NiAs-type titanium monotelluride in #194; LDA; ΔHf: -0.73 eV atom⁻¹
rhombohedral yttrium silver selenide YAgSe₂ in #166; r2SCAN; ΔHf: -1.40 eV atom⁻¹
monoclinic calcium bismuth fluoride CaBiF₆ in #12; RPA@r²SCAN; ΔHf: -2.69 eV atom⁻¹
In7P4As3 in R3m; vdW-DF-C09; ΔHf: -0.17 eV atom⁻¹
orthorhombic Sc₆Ru₃Rh₂ intermetallic in #71; TM (remark: doubtful: it includes the strain energy of another functional's geometry); ΔHf: -0.56 eV atom⁻¹
rhombohedral rubidium thallium hydride Rb₄TlH₅ in #166; HSE06; ΔHf: -0.04 eV atom⁻¹
rhombohedral C₁₀Ge₃Sn in #160; r2SCAN; ΔHf: 0.81 eV atom⁻¹
Pt3Se in Cmcm; vdW-DF2 (remark: doubtful: it includes the strain energy of another functional's geometry); ΔHf: 0.42 eV atom⁻¹
K2NiF4-type Ca2SiO4 in I4/mmm; PBEsol; ΔHf: -3.06 eV atom⁻¹; vs lab value: Ca2SiO4 (β, P21/c): formation enthalpy -2308.5 kJ/mol (298 K)
triclinic copper cadmium germanium sulfide in #1; HSE06; ΔHf: -0.51 eV atom⁻¹
hexagonal dipotassium disulfide in #189; PET-OMAD-S (machine-learned potential); ΔHf: -0.96 eV atom⁻¹; vs lab value: formation enthalpy -432 kJ/mol for K2S2 (powder, 298.15 K, National Bureau of Standards selected value from evaluated thermochemical measurements)
cubic magnesium lanthanum oxide MgLa₃O in #221; HSE06 (remark: doubtful: it includes the strain energy of another functional's geometry); ΔHf: -1.27 eV atom⁻¹